When the (100) surface of Hg3SeTe2 (I-4m2) (6.8 Å film) is calculated with rSCAN, the valence band maximum below the vacuum level is 5.2 eV.

We ran r2SCAN+D3(BJ)+SOC on the (110) surface of Hf3ZrRh2 (P4/mmm) (6.9 Å film) (remark: doubtful: it includes the strain energy of another functional's geometry) and found that its surface energy σ is 2.1 J/m2.

We ran vdW-DF on SnHf2Ca3N6 (#12) and found that its formation energy from the elements is -1.4 eV/atom.

When the Ru6Nb2TaTi3(10-10) surface (#164) (11.4 Å slab) is calculated with DFT-r2SCAN, the work function is 3.8 eV.

When the IrV9(010) surface (#12) (4.2 Å slab) is calculated with r2SCAN+rVV10, the density of states within about 0.2 eV of the Fermi energy is 1.590 states/eV per atom.

When the ZnSc6Te2(10-10) surface (#189) (6.7 Å slab) is calculated with r2SCAN+SOC (remark: doubtful: it includes the strain energy of another functional's geometry), the surface energy σ is 0.9 J/m2.

We ran DFT-r2SCAN on a neutral Te-on-Cu antisite (site 1 of 3) in Cu6TaVTe8 (P-4m2) (32-atom cell) and found that its net spin magnetization integrated over the cell is 1 μ_B and its largest local spin magnetic moment μ_spin is 1.045 μ_B.

When the GaMg8(001) surface (#139) (6.6 Å slab) is calculated with SOGGA, the work function is 3.5 eV.

When a chlorine substitutional on carbon (Cl_C) in Ni3C (#167) (x_Cl = 25%) is calculated with r2SCAN+rVV10, the density of states within about 0.4 eV of the Fermi energy is 0.614 states/eV per atom.

When a neutral Sr vacancy in BaSrNCl (R3m) (28-atom cell) is calculated with DFT-r2SCAN, the theoretical largest energy gap near the Fermi level is 1.496 eV and the theoretical energy gap between occupied and unoccupied states is 0.408 eV.

We ran DFT-r2SCAN on a neutral Al-on-Co antisite (next to 7 Al and 1 Ti) in TiCo6Al5 (Cmmm) (36-atom cell) (remark: doubtful: the cells may be in different spin or electronic states, so their differences needn't come from the stated change) and found that its density of states within about 0.4 eV of the Fermi energy is 0.391 states/eV per atom.

When a vanadium substitutional on silicon (site 1 of 3) in GeSi5C5Sn (#143) (1 out of 15) is calculated with PET-OMat-S (machine-learned potential), the ΔE_sub is 1.6 eV.

When the AlCuRh2(110) surface (#225) (6.3 Å slab) is calculated with r2SCAN+D3(BJ), the work function is 4.9 eV.

We ran DFT-r2SCAN on Co2WNb2Ti (#107) (remark: doubtful: the cell and its end members may not have kept one structure) and found that its mixing energy relative to Ti3WCo2 and Nb3WCo2 in the P4/mmm structure is 96.54 meV atom⁻¹.

We ran LC-ωPBE on a tin substitutional on lead (Sn_Pb) in B1 PbS (x_Sn = 3.7%) and found that its theoretical largest energy gap near the Fermi level is 4.590 eV and its theoretical energy gap between occupied and unoccupied states is 4.590 eV. When undoped PbS (Fm-3m) is measured, the band gap is 0.41 eV (powder, diffuse reflectance).

We ran r2SCAN+SOC on the PbMgF6(11-20) surface (#148) (10.6 Å slab) and found that its electron affinity (EA) is 6.4 eV.

When Sc6P2As3Sb (#12) is calculated with r2SCAN-L (remark: doubtful: it includes the strain energy of another functional's geometry), the formation energy from the elements is -1.4 eV/atom.

When the PdSr2O3(001) surface (#71) (12.7 Å slab) is calculated with DFT-r2SCAN, the average nearest-neighbor distance is 2.188 Å, the slab thickness d between the centres of the outermost atoms is 10.51 Å and the smallest interatomic separation is 2.003 Å.

We ran SevenNet-0 (machine-learned potential) on a tantalum substitutional on titanium (Ta_Ti) in Ti2SiAs3 (#115) (1 out of 8) and found that its ΔE_sub is 0.6 eV.

We ran LDA+U on CoTeMoO6 (P21212) (remark: not the ground state) and found that its largest local spin magnetic moment μ_spin is 2.630 μ_B. As measured, CoTeMoO6 (P21212) has an ordered moment of 3.13 μB (for Co, 10 K, powder neutron diffraction).

When the bcc Ta(311) surface (4.5 Å slab) is calculated with DFT-PBEsol, the surface energy σ is 3.0 J/m2. As measured, Ta (Im-3m) has a mean surface energy of 2.5 J/m² (at the melting point).

When Al4CdAs4Se (#160) is calculated with MACE-MPA-0 (machine-learned potential), the compression modulus is 72 GPa.

We ran DFT-HSE06 on the Al3Co2RhHf3(10-10) surface (#189) (11.9 Å slab) (remark: doubtful: it includes the strain energy of another functional's geometry) and found that its surface energy σ is 2.3 J/m2.

We ran DFT-PBEsol on neutral antisite germanium on the hafnium sublattice (Ge_Hf) in ZrSi2-type HfGe2 (supercell of 30 atoms) and found that its density of states within about 0.4 eV of the Fermi energy is 0.272 states/eV per atom.

We ran DFT-HSE06 on neutral antisite lanthanum on the palladium sublattice (La_Pd) (site 3 of 3) in Pd5PtLa2 (#55) (32-atom cell, chemical potentials of the pure elements) (remark: doubtful: it includes the strain energy of another functional's geometry) and found that its E_f is 1.5 eV.

When Ge2Bi2S5 (#164) is calculated with rVV10 (remark: doubtful), the hole eff. mass (directional harmonic avg.) is 0.354 m₀.

When a zinc substitutional on platinum (Zn_Pt) in L12 AgPt3 (#221) (1 out of 24) is calculated with r2SCAN-L (remark: doubtful: it includes the strain energy of another functional's geometry), the ΔE_sub is -0.8 eV.

We ran DFT-PBEsol on a (110)-oriented film of PtGe2 (roughly 11 Å in thickness, outermost Pt sites occupied by Pd) and found that its theoretical band gap Eg is 0.0 eV.

When S substituting for B in ThRh2B2C (I4/mmm) (1 in 10) is calculated with DFT-PBEsol, the ΔE_sub is 1.1 eV.

When a nickel substitutional on copper (Ni_Cu) (site 2 of 4) in Cu4Ca3Sr (#156) (1 out of 16) is calculated with DFT-HSE06, the density of states within about 0.4 eV of the Fermi energy is 0.502 states/eV per atom.

When lithium on a lattice site (Li_Ag) in hcp Ag (1 out of 36) is calculated with DFT-r2SCAN, the ΔE_sub is -0.5 eV.

When a neutral tantalum vacancy (V_Ta) (site 2 of 2) in MoNb2Ta2Se10 (#160) (supercell of 45 atoms) is calculated with r2SCAN+D3(BJ), the mean outward NN displacement Δr around the defect is -0.027 Å and the largest displacement magnitude among host-lattice atoms is 0.075 Å.